Simulation summary

## monoclinic MoPtSe4 [C2/m]
GFN1-xTB (tight binding) results
remark: doubtful: it relaxed to a cell whose proportions differ from the given one's by over 8%
calculated band gap: 0.00 eV

## monoclinic HfNbO4 [P21/c]
DFT-PBE results
remark: doubtful
density of states within about 0.4 eV of the Fermi level: 0.530 states/eV per atom

## h-WO3 [P6/mmm], -1% biaxial strain in the (10-10) plane
DFT-PBEsol results
lattice constant c: 3.770 Å
density: 6.498 g/cm³
mean distance to the nearest neighbour: 1.893 Å
shortest distance from O to its first shell of neighbours: 1.885 Å
longest distance from O to its first shell of neighbours: 1.907 Å
strain normal to the (10-10) plane: 0.326 %
measured: unstrained WO3 (P21/c): density 7.16 g/cm³; unstrained WO3 (P6/mmm): a = 7.298, c = 3.899 Å (diffraction)

## NbWS2Se2, freestanding sheet, +1.6% biaxial strain in its plane
DFT (r2SCAN) results
remark: doubtful
work function: 5.63 eV

## B2 GdAg [Pm-3m]
DFT-PBEsol results
density: 9.349 g/cm³
mean distance to the nearest neighbour: 3.127 Å
lattice constant a: 3.611 Å
mean distance from the Ag site to its 8 nearest neighbours: 3.127 Å
measured: a = 3.64 Å (diffraction)

## rhombohedral Mg5Pb [R32]
LAK results
volume: 23.7 Å³ per atom

## monoclinic HfZr2TaSe8 [C2/m], +2.4% shear strain between [001] and [010]
TPSS results
remark: doubtful
density of states within about 0.4 eV of the Fermi level: 0.271 states/eV per atom

## rhombohedral BiIn2GaO6 [R3]
DFT-PBE results
density: 7.663 g/cm³
mean distance to the nearest neighbour: 2.104 Å
lattice constant a: 5.574 Å
lattice constant c: 14.60 Å
mean distance from the Bi site to its 6 nearest neighbours: 2.390 Å

## CuInP2Se6, freestanding sheet, +1% uniaxial strain along a shortest lattice vector
DFT-PBEsol results
remark: doubtful
hole mass (harmonic mean over directions): 0.511 m_e

## orthorhombic Fe3NiB4 [Imm2], -3% uniaxial strain along [001]
DFT-PBEsol results
lattice constant a: 2.941 Å
lattice constant b: 2.937 Å
lattice constant c: 14.22 Å
density: 7.284 g/cm³
mean distance to the nearest neighbour: 1.914 Å
shortest distance from Ni to its first shell of neighbours: 2.032 Å

## cubic Mg4Se3S [P-43m]
PET-OMat-S (machine-learned potential) results
remark: without LO-TO splitting
highest zone-center phonon frequency: 311 cm⁻¹

## rhombohedral Zn2SnGeO6 [R3]
SevenNet-l3i5 (machine-learned potential) results
formation energy: -1.52 eV per atom

## orthorhombic TaTiCSn [Pmm2], at 10 GPa
DFT-PBE results
volume: 17.0 Å³ per atom

## VNb2TaO8 [P2/m], -1% biaxial strain in the (100) plane
DFT-PBE results
largest spin moment on one atom: 1.526 μB
energy relative to the unstrained cell: 1.795 meV/atom
mean in-plane stress, positive in tension: -2.289 GPa

## trigonal Al3As2Sb [P3m1]
DFT-PBEsol results
volume: 24.9 Å³ per atom

## FeCoPtNi [Pmmm]
DFT-PBEsol results
lattice constant a: 3.587 Å
lattice constant b: 3.609 Å
lattice constant c: 3.682 Å
density: 12.84 g/cm³
mean distance to the nearest neighbour: 2.544 Å